Simulation summary

formula; space group; system; experiment; functional; remark; result
trigonal Zn5CdSeTe5; No. 156; substitutional I on the Se site (I_Se), site fraction 1/4; -; r2SCAN; doubtful: the moment doesn't fit the electron count, so bands are partly filled on this k-mesh; "calculated largest gap near EF 0.925 eV; calculated E_gap (HOMO-LUMO) 0.000 eV"
monoclinic ordered CuAlS0.5Te1.5; No. 5; substitutional As on the Te site (As_Te) (site 1 of 2), site fraction 1/12; -; HSE06; -; "calculated largest gap near EF 1.878 eV; calculated E_gap (HOMO-LUMO) 0.000 eV"
trigonal ordered Cd0.5Zn0.5S0.25Se0.75; No. 156; substitutional As on the Se site (As_Se) (next to 4 Zn), site fraction 1/12; -; r2SCAN; doubtful: the moment doesn't fit the electron count, so bands are partly filled on this k-mesh; "calculated largest gap near EF 1.131 eV; calculated E_gap (HOMO-LUMO) 0.000 eV"
double perovskite FeCa2SbO6; -; -; -; DD-PBE0; not the ground state; "calculated largest gap near EF 2.985 eV; calculated E_gap (HOMO-LUMO) 2.985 eV; largest local magnetic moment (spin contribution) 4.125 μB"
monoclinic Mg2C3; No. 14; substitutional F on the C site (F_C) (2-fold site), site fraction 1/18; -; HSEsol; -; "calculated largest gap near EF 1.053 eV; calculated E_gap (HOMO-LUMO) 1.053 eV; total magnetic moment per cell 1 μB; largest local magnetic moment (spin contribution) 0.257 μB"
rhombohedral ordered MoSSe0.5Te0.5; No. 160; neutral antisite Te on the Se sublattice (Te_Se), supercell of 24 atoms; -; MGGAC; -; "calculated largest gap near EF 0.635 eV; calculated E_gap (HOMO-LUMO) 0.635 eV"
trigonal Zn4Cd2S3Te3; No. 156; -; -; r2SCAN-L; -; "calculated largest gap near EF 0.230 eV; calculated E_gap (HOMO-LUMO) 0.230 eV"
stannite InMn2CuSe4; -; neutral Mn interstitial (Mn_i), supercell of 32 atoms; -; LDA; -; "calculated largest gap near EF 0.226 eV; calculated E_gap (HOMO-LUMO) 0.226 eV"
orthorhombic Ag3PS4; No. 31; substitutional Bi on the Ag site (Bi_Ag) (site 1 of 2), site fraction 1/12; undoped Ag3PS4 (Pmn21): optical gap 2.43 eV (at room temperature, by diffuse reflectance); TPSSh; -; "calculated largest gap near EF 1.932 eV; calculated E_gap (HOMO-LUMO) 1.932 eV"
rhombohedral Sn2HfS3Se3; No. 146; neutral O interstitial defect (O_i), supercell of 36 atoms; -; r2SCAN; -; "calculated largest gap near EF 0.722 eV; calculated E_gap (HOMO-LUMO) 0.722 eV"
monoclinic CrTl2AgCl6; No. 12; neutral Cl interstitial (Cl_i), supercell of 30 atoms; -; LDA; -; "calculated largest gap near EF 1.079 eV; calculated E_gap (HOMO-LUMO) 0.017 eV"
monoclinic WHgO4; No. 15; substitutional Al on the Hg site (Al_Hg), site fraction 1/4; -; r2SCAN; -; "calculated largest gap near EF 2.586 eV; calculated E_gap (HOMO-LUMO) 0.000 eV"
monoclinic SnPbO3; No. 15; neutral antisite Pb on the Sn sublattice (Pb_Sn) (site 1 of 2), supercell of 40 atoms; undoped SnPbO3 (Fd-3m): band gap 2.8 eV (powder, UV-vis diffuse reflectance); LDA; -; "calculated largest gap near EF 1.307 eV; calculated E_gap (HOMO-LUMO) 1.307 eV"
fergusonite NbYO4; -; substitutional Co on the Nb site (Co_Nb), site fraction 1/4; undoped NbYO4 (C2/c): band gap 4.4 eV (transmittance); HSE06; doubtful; calculated largest gap near EF 1.686 eV
orthorhombic ZnSbI; No. 63; -; -; HSE06+D3(BJ); -; "calculated largest gap near EF 1.202 eV; calculated E_gap (HOMO-LUMO) 1.202 eV"
MgPb2S3; Immm; neutral S-on-Pb antisite, 30-atom cell; -; LDA; -; "calculated largest gap near EF 0.718 eV; calculated E_gap (HOMO-LUMO) 0.000 eV"
monoclinic Al3InN3P; No. 6; -; -; M06-SX; -; "calculated largest gap near EF 0.875 eV; calculated E_gap (HOMO-LUMO) 0.875 eV"
orthorhombic ordered Cd0.75Zn0.25O; No. 65; neutral Cd vacancy (V_Cd) (site 2 of 2), supercell of 32 atoms; undoped Cd0.75Zn0.25O (alloy, Fm-3m): optical gap 2.8 eV; HSE06; -; "calculated largest gap near EF 0.790 eV; calculated E_gap (HOMO-LUMO) 0.000 eV; total magnetic moment per cell 2 μB; largest local magnetic moment (spin contribution) 0.246 μB"
Pt3TeS2Se3; -; substitutional P on the Se site (P_Se) (site 3 of 3) in a sheet, site fraction 1/9; -; HSE06; -; "calculated largest gap near EF 1.169 eV; calculated E_gap (HOMO-LUMO) 0.000 eV"
hexagonal Ta4SrO11; No. 182; substitutional Sc on the Ta site (Sc_Ta) (site 1 of 2), site fraction 1/8; -; HSE06; -; "calculated largest gap near EF 4.695 eV; calculated E_gap (HOMO-LUMO) 0.246 eV; total magnetic moment per cell 2 μB; largest local magnetic moment (spin contribution) 0.353 μB"
rhombohedral GeSi13; No. 146; substitutional Al on the Si site (Al_Si) (site 2 of 5), site fraction 1/39; -; HSE06; -; "calculated largest gap near EF 0.955 eV; calculated E_gap (HOMO-LUMO) 0.000 eV"
delafossite InCuO2; -; -; -; HSE06; -; "calculated largest gap near EF 1.685 eV; calculated E_gap (HOMO-LUMO) 1.685 eV"
KNaOsCl6; P312; Ag substituting for Na, 1 in 6; -; HSE06; doubtful: the cells may differ in a second way, such as a distortion that only some of them made, so their differences needn't come from the stated change; "calculated largest gap near EF 1.474 eV; calculated E_gap (HOMO-LUMO) 1.474 eV"
tetragonal Ba2HFBr2; No. 115; substitutional Se on the Br site (Se_Br), site fraction 1/8; -; PBEsol; -; "calculated largest gap near EF 3.017 eV; calculated E_gap (HOMO-LUMO) 0.000 eV"
orthorhombic Ag3AsS4; No. 31; -; -; HSE06; doubtful; calculated largest gap near EF 1.652 eV
Cd5Hg3S8; P3m1; Te substituting for S (site 3 of 8), 1 in 24; -; LAK; doubtful; calculated largest gap near EF 0.670 eV
Na2TiGeO5; P4/nmm; In substituting for Ge, 1 in 4; -; PBEsol; -; "calculated largest gap near EF 3.437 eV; calculated E_gap (HOMO-LUMO) 0.000 eV"
MgCuVO4; Cmcm; S substituting for O (4-fold site), 1 in 16; -; HSE06; -; "calculated largest gap near EF 2.262 eV; calculated E_gap (HOMO-LUMO) 2.262 eV"
ilmenite-type SnZnO3; No. 148; -; band gap 3.7 eV (powder, optical absorption); PBE0; -; "calculated largest gap near EF 4.131 eV; calculated E_gap (HOMO-LUMO) 4.131 eV"
Hg4ZnSe5; I-4m2; Ag substituting for Zn, 1 in 5; -; HISS; -; "calculated largest gap near EF 0.539 eV; calculated E_gap (HOMO-LUMO) 0.000 eV"
triclinic AlGaMgSe3Te; No. 1; -; -; HSE06; -; "calculated largest gap near EF 2.765 eV; calculated E_gap (HOMO-LUMO) 2.765 eV"
trigonal GeBi4Te7; No. 164; substitutional Au on the Bi site (Au_Bi) (site 2 of 2), site fraction 1/12; undoped GeBi4Te7 (layered, alternating Bi2Te3 quintuple and GeBi2Te4 septuple layers, PbBi4Te7 type, P-3m1): band gap 0.17 eV (single crystal, 23 K, ARPES); HSE06; -; "calculated largest gap near EF 0.413 eV; calculated E_gap (HOMO-LUMO) 0.350 eV"